At the rev-vdW-DF2 level, h-BN in P63/mmc (+2.4% uniaxial strain along [1-100]) shows a strain energy per atom of 12.86 meV atom⁻¹ and a σ (uniaxial, tension positive) of 19.26 GPa.
At the DFT (PBE) level, tetragonal La2ScTiO6 in No. 123 (at 8 GPa) shows a unit-cell edge length a of 3.961 Å, a cell parameter along the c axis of 7.916 Å, a theoretical density of 6.240 g cm⁻³, an avg. NN distance r_NN of 2.127 Å, a smallest first-neighbour distance of oxygen of 1.926 Å and a maximum first-shell O–neighbour separation r_max of 2.032 Å.
According to DFT (PBEsol), orthorhombic MnNiSi has a magnetization M of 0.90 μB per atom. When MnNiSi (Pnma) is measured, the net moment is 0.873 μB/atom.
At the LAK level, Ba2ZrSnO6 in P4/mmm (+1.2% biaxial strain in the (110) plane) shows a strain energy per atom of 3.726 meV atom⁻¹ and a mean in-plane normal stress in the tension-positive convention of 3.653 GPa.
At the DFT (PBE) level, trigonal PbCdSeTe in No. 156 shows a unit-cell edge length a of 4.741 Å, a cell parameter along the c axis of 7.962 Å, a theoretical density of 5.637 g cm⁻³ and an avg. NN distance r_NN of 2.809 Å.
According to HSEsol, monoclinic Pb2STe in No. 12 has a computed band-gap energy of 0.85 eV.
At the PET-MAD-S 1.6 (machine-learned potential) level, a sheet of HfSnSe2Te2 (-3% biaxial strain in its plane) shows a strain energy per atom of 15.76 meV atom⁻¹ and a mean normal membrane stress (tension positive) of -1.986 N/m.
At the DFT (PBE) level, monoclinic Pt7NiGe4Si4 in No. 6 (+1.5% biaxial strain in the (001) plane, other dimensions held) shows a N(E) within ~0.4 eV of E_F of 0.299 states/eV per atom, a strain energy per atom of 6.899 meV atom⁻¹ and a mean in-plane normal stress in the tension-positive convention of 4.649 GPa.
According to PBE+D3(BJ), rhombohedral Ca2NCl in No. 166 (-1% uniaxial strain along [0001]) has a mean atomic volume of 18.5 Å³ per atom.
According to SevenNet-l3i5+D3(BJ) (machine-learned potential), ScZnInO4 in R3m (-0.8% uniaxial strain along [11-20]) has a strain energy per atom of 0.340 meV atom⁻¹ and a σ (uniaxial, tension positive) of -1.067 GPa.
According to DFT (PBEsol), monoclinic Sn3GeO8 in No. 12 (+3% biaxial strain in the (001) plane, other dimensions held) has an avg. NN distance r_NN of 2.010 Å, a smallest first-neighbour distance of germanium of 1.964 Å and a maximum first-shell Ge–neighbour separation r_max of 1.983 Å.
At the DFT (LDA) level, KSnH3 in Pm-3m (remark: without LO-TO splitting) shows a highest phonon wavenumber at q = 0 (without LO–TO splitting) of 618 cm⁻¹.
According to revTPSS, rock-salt SnTe in Fm-3m has a mean atomic volume of 31.6 Å³ per atom. Measurements on SnTe (Fm-3m) find a volume of 31.11 Å³/atom (diffraction).
According to PET-OMAD-S (machine-learned potential), trigonal HfTiVN3 in No. 156 has a mean atomic volume of 9.7 Å³ per atom.
According to rSCAN, lonsdaleite (C) (+2% biaxial strain in the (0001) plane) has a m_h* (harmonic average over directions) of 0.416 m_e, a strain energy per atom of 15.86 meV atom⁻¹ and a mean in-plane normal stress in the tension-positive convention of 24.78 GPa. In the lab, C (diamond, Fd-3m) shows a hole mass of 1.1 m_e (single crystal, effective mass from Hall data, natural p-type, Hall measurements).
At the GFN1-xTB (tight binding) level, In4N3As in Pmm2 shows a mean atomic volume of 19.1 Å³ per atom.
According to CHGNet 0.3.0 (machine-learned potential), monoclinic GeSiN2O in No. 8 (-0.75% biaxial strain in the (001) plane) has a mean atomic volume of 12.9 Å³ per atom.
At the DFT (PBEsol) level, Sr2HfTiO6 in Pmm2 (+3% biaxial strain in the (100) plane, other dimensions held) shows a mean in-plane normal stress in the tension-positive convention of 8.714 GPa.
At the PET-OMAD-S (machine-learned potential) level, orthorhombic W5MoN6 in No. 44 (+4.5% biaxial strain in the (001) plane) shows a mean atomic volume of 10.6 Å³ per atom.
According to MACE-MPA-0 (machine-learned potential), monoclinic SeSi3O8 in No. 5 has a compression modulus of 24 GPa.
At the HSE06@PBE level, a sheet of InS (-1.5% uniaxial strain in its plane, at right angles to a shortest lattice vector) shows an ionisation energy of 6.94 eV.
At the DFT (PBE) level, a two-dimensional structure of ZrTiSe4 (-1.6% biaxial strain in its plane) shows an E_vac − E_F of 5.33 eV.
According to DFT (PBE), Y2PbZrO6 in R32 has a conduction-band effective mass of 0.95 m_e.
According to PBE+U, monoclinic Rb2Co2Nb4O13 in No. 12 has a magnetization M of 0.29 μB per atom.
At the LAK level, tetragonal HfSnO4 in No. 115 shows a mean atomic volume of 11.5 Å³ per atom.
According to DFT (PBE), B2 CoAl in No. 221 (+1% biaxial strain in the (110) plane, other dimensions held) has a lowest Γ-point phonon frequency excluding acoustic modes (imaginary reported as negative) of 307.7 cm⁻¹.
According to DFT (PBE), orthorhombic BiVN2F2 in No. 65 (+4.5% shear strain between [001] and [100]) has a N(E) within ~0.2 eV of E_F of 0.330 states/eV per atom, a degree of spin polarisation around E_F of 13.50 %, a max. atomic spin moment m_s of 1.106 μ_B, a strain energy per atom of 5.988 meV atom⁻¹ and a shear stress of 3.005 GPa.
At the PBE+D3(BJ) level, rhombohedral LiOH in No. 160 shows a theoretical density of 1.775 g cm⁻³, an avg. NN distance r_NN of 1.299 Å, a unit-cell edge length a of 3.387 Å, a cell parameter along the c axis of 6.765 Å and a shortest Li nearest-neighbor distance of 1.944 Å. Measurements on LiOH (P4/nmm) find a density of 1.46 g/cm³ (293 K).
According to HSE06@PBE, monoclinic K4P3Br3 in No. 8 (at 1.5 GPa) has a computed band-gap energy of 2.28 eV.
According to MACE-MPA-0+D3(BJ) (machine-learned potential), ScIn2AlO6 in R3 (+2.4% biaxial strain in the (0001) plane) has a strain energy per atom of 14.33 meV atom⁻¹ and a mean in-plane normal stress in the tension-positive convention of 8.146 GPa.
According to DFT (PBEsol), monoclinic Ga5AlN5As in No. 8 has a N(E) within ~0.4 eV of E_F of 0.048 states/eV per atom.
According to hybrid DFT (HSE06), a two-dimensional structure of Pt3SSe5 has a computed direct gap E_g,dir of 2.145 eV.